* NbMoN<sub>2</sub> (P6<sub>3</sub>/mmc), +2.4% uniaxial strain along [0001], other dimensions held: MACE-MPA-0 (machine-learned potential) strain energy E<sub>s</sub> 15.91 meV per atom, uniaxial stress σ (positive in tension) 19.98 GPa
* Te<sub>3</sub>O<sub>4</sub> (Pmmm), at 8 GPa: r²SCAN+D3(BJ)-ATM atomic volume 18.9 Å³/atom
* HfWFe<sub>2</sub> (P4/mmm): SevenNet-l3i5 (machine-learned potential) bulk modulus 191 GPa
* ZrSe<sub>2</sub> (P4<sub>2</sub>/nmc): PET-OMAD-S+D3(BJ) (machine-learned potential) atomic volume 22.5 Å³/atom
* AuCu7O4 (P2/m): DFT-PBE atomic volume 14.1 Å³/atom
* tetragonal PbTiO3 (P4mm), at 2.5 GPa: DFT-PBEsol atomic volume 12.2 Å³/atom; vs lab value: PbTiO3 (P4mm) at ambient pressure: volume = 12.62 Å³/atom (298 K, diffraction)
* CsRbAgSbCl<sub>6</sub> (F-43m): TPSS atomic volume 31.3 Å³/atom
* SnSe<sub>2</sub> (P4<sub>2</sub>/mnm): DFT-PBEsol atomic volume 27.4 Å³/atom; vs lab value: SnSe2 (P-3m1): volume = 25.74 Å³/atom (diffraction)